SCAN predicts that Rh (Fm-3m) has a second-order elastic constant C44 of 206.0 GPa, a νH of 0.255, a polycrystalline longitudinal sound velocity of 6.447 km/s, a polycrystalline transverse sound velocity of 3.698 km/s and a Debye temperature ΘD from the average sound velocity of 513.9 K. As measured, it has a C44 of 184 GPa (fcc, 300 K), a Poisson's ratio of 0.26 (fcc, 298 K, annealed), a longitudinal speed of sound of 6194 m/s (fcc), a transverse speed of sound of 3.64 km/s (polycrystal) and a Debye temperature of 480 K (compiled low-temperature limit).
MACE-MPA-0 (machine-learned potential) gives Ni₄MnCu₃ (I4/mmm) a second-order elastic constant C44 of 110.4 GPa, a νH of 0.297, a polycrystalline longitudinal sound velocity of 5.506 km/s, a polycrystalline transverse sound velocity of 2.957 km/s and a Debye temperature ΘD from the average sound velocity of 433.0 K.
PET-OMat-S (machine-learned potential) gives Pt₈In₂Se (P4/mmm) a second-order elastic constant C44 of 39.60 GPa, a νH of 0.389, a polycrystalline longitudinal sound velocity of 3.556 km/s, a polycrystalline transverse sound velocity of 1.517 km/s and a Debye temperature ΘD from the average sound velocity of 198.4 K.
PET-MAD-S 1.6 (machine-learned potential) predicts that InAl2As3 (P3m1) (on the lattice of InAl2Sb3) has a second-order elastic constant C44 of 25.95 GPa, a νH of 0.053, a polycrystalline longitudinal sound velocity of 4.087 km/s, a polycrystalline transverse sound velocity of 2.807 km/s and a Debye temperature ΘD from the average sound velocity of 288.9 K.
SevenNet-l3i5 (machine-learned potential) predicts that Hg2PCl (R3m) has a second-order elastic constant C44 of 2.38 GPa.
PET-MAD-S 1.6 (machine-learned potential) gives Ni2NF (P-4m2) a second-order elastic constant C44 of 35.99 GPa.
MACE-MPA-0 (machine-learned potential) gives WMoO₄ (P-42₁m) (remark: doubtful: it relaxed to a cell whose proportions differ from the given one's by over 8%) a second-order elastic constant C44 of 66.08 GPa, a νH of 0.351, a polycrystalline longitudinal sound velocity of 6.271 km/s, a polycrystalline transverse sound velocity of 3.002 km/s and a Debye temperature ΘD from the average sound velocity of 432.5 K.
EAM (force field) gives CoNi2Fe2 (R3m) a second-order elastic constant C44 of 47.66 GPa, a νH of 0.340, a polycrystalline longitudinal sound velocity of 5.128 km/s, a polycrystalline transverse sound velocity of 2.524 km/s and a Debye temperature ΘD from the average sound velocity of 377.1 K.